First-principles data

| crystal | symmetry | case | theory | remark | result | experimental value |
|---|---|---|---|---|---|---|
| titanium monoselenide | P63/mmc | +0.5% axial strain in the [0001] direction | LDA | - | average volume per atom 16.6 Å3/atom | unstrained TiSe (P63/mmc): volume 17.06 Å³/atom (diffraction) |
| HgZn2SeTe2 | Imm2 | +1% [010] uniaxial strain, lateral dimensions fixed | PET-MAD-S 1.6+D3(BJ) (machine-learned potential) | - | lowest optical-branch frequency at the BZ center (negative for an imaginary mode) 26.34 1/cm | - |
| Au2Ga2S3Se | R3m | - | vdW-DF3-opt2 | doubtful: it includes the strain energy of another functional's geometry | formation energy -0.16 eV per atom | - |
| Hg3Se2S | Cm | - | AM05 | - | calculated band gap 0.00 eV | - |
| NbCoNiAl | F-43m | at 6 GPa | HSE06 | - | DOS near E_F (about ±0.2 eV) 0.396 states/eV per atom; near-E_F spin polarization -3.01 %; maximum local spin moment 1.778 μB | - |
| barium cadmium copper oxide BaCd2CuO4 | Amm2 | - | PBEsol+DMFT | - | largest long-lived d-shell local moment in the paramagnetic state 0.839 μB; highest instantaneous on-site magnetic moment of the d electrons 0.940 μB | - |
| ferroelectric LiNbO3 | R3c | +1% biaxial strain in the (11-20) plane | DD-r2SCANH | - | calculated minimum vertical band gap 5.829 eV | unstrained LiNbO3 (R3c): smallest direct gap 3.8 eV (single crystal, optical absorption) |
| Ru2Ni2GeSi | P4mm | - | PBEsol+SOC | - | net spin moment 0.25 μB/atom | - |
| intermetallic Ti3Ag2Ga | P4/mmm | - | PET-OMAD-S (machine-learned potential) | - | average volume per atom 15.8 Å3/atom | - |
| Al2PAsO8 | Cmmm | at the lattice parameters of Al2PSbO8 | r²SCAN | without LO-TO splitting | maximum zone-center phonon frequency (no LO-TO splitting) 815 1/cm | - |
| intermetallic CaSc2In3 | P2/m | - | optB88-vdW | - | DOS near E_F (about ±0.4 eV) 0.826 states/eV per atom | - |
| strontium copper nickel phosphide SrCuNiP2 | I-4m2 | - | rSCAN | - | average volume per atom 15.8 Å3/atom | - |
| wurtzite boron phosphide | - | - | HISS | - | calculated minimum vertical band gap 4.070 eV | BP (F-43m): smallest direct gap 4.25 eV (film, photo- and electroreflectance) |
| PbSb2O6-type calcium metaantimonate | - | (0001)-plane biaxial strain: -3% | HSE06@PBE | - | calculated band gap 5.21 eV | unstrained CaSb2O6 (layered structure, P-31m): band gap 3.6 eV |
| Cd2Mg3S3Se2 | Imm2 | - | PBEsol | - | incompressibility 55 GPa | - |
| TaNb2Te6H3 | Cm | - | r2SCAN+D3(BJ) | doubtful | conduction-band effective mass 0.45 mₑ | - |
| indium tin antimonide InSnSb | P3m1 | - | HSEsol | - | calculated band gap 0.00 eV | - |
| Cs3H2F | Immm | (001)-plane biaxial strain: +0.75% | PBEsol+D3(BJ) | - | strain energy 0.311 meV per atom; mean in-plane stress σ_∥ (positive = tensile) 0.239 GPa | - |
| magnesium mercury zinc sulfide MgHgZn3S5 | R3m | - | HSE06 | - | calculated minimum vertical band gap 1.990 eV | - |
| hafnium platinum silicide HfPtSi | F-43m | - | PBEsol | - | directional harmonic mean hole mass ⟨1/m_h*⟩⁻¹ 0.437 mₑ; G_Hill 71.41 GPa; E_Hill 188.8 GPa; elastic constant C11 248.5 GPa; elastic constant C12 141.5 GPa | - |
| D019 Fe3Sn | P63/mmc | +1% axial strain in the [1-100] direction | OFR2 | - | calculated band gap 0.00 eV | - |
| TiNb2V | F-43m | - | HSE12s | - | DOS near E_F (about ±0.2 eV) 1.549 states/eV per atom; mean carrier speed at the Fermi energy 4.043 10⁵ m/s | - |
| silver tantalum chloride AgTaCl6 | R-3 | at a pressure of 0.5 GPa | HSE06 | - | unit-cell parameter a 6.396 Å; lattice parameter c 17.50 Å; volumetric mass density 4.030 g/cm3; mean distance to the closest neighbouring atom 2.405 Å; minimum first-shell coordination distance d_min of Cl 2.353 Å; maximum distance from Cl to its first-shell neighbors 2.353 Å | - |
| InAl3As4 | Amm2 | - | GFN1-xTB (tight binding) | - | average volume per atom 22.0 Å3/atom | - |